{"formula": "MgZnSe2", "sg": "P3m1", "xc": "HSE06 hybrid DFT", "computed max. energy gap near EF [eV]": 2.756, "computed HOMO-LUMO energy gap ΔEHL [eV]": 2.756}
{"formula": "ordered In0.5Ga0.5N", "sg": "P3m1", "case": "neutral In on the Ga site (InGa), supercell of 36 atoms", "measured": "In0.5Ga0.5N (alloy, wurtzite, P63mc): band gap 1.75 eV (film, 295 K, optical absorption)", "xc": "DFT (PBEsol)", "computed max. energy gap near EF [eV]": 0.290, "computed HOMO-LUMO energy gap ΔEHL [eV]": 0.290}
{"formula": "LaSi2TaO8", "sg": "I-4m2", "case": "neutral Si monovacancy (VSi) (site 1 of 2), supercell of 36 atoms", "xc": "HSE06@PBE", "computed max. energy gap near EF [eV]": 3.931, "computed HOMO-LUMO energy gap ΔEHL [eV]": 3.931}
{"formula": "Al2Sc5N7", "sg": "C2/m", "case": "neutral Sc monovacancy (VSc) (site 2 of 3), supercell of 42 atoms", "xc": "vdW-DF-cx", "computed max. energy gap near EF [eV]": 0.638, "computed HOMO-LUMO energy gap ΔEHL [eV]": 0.000}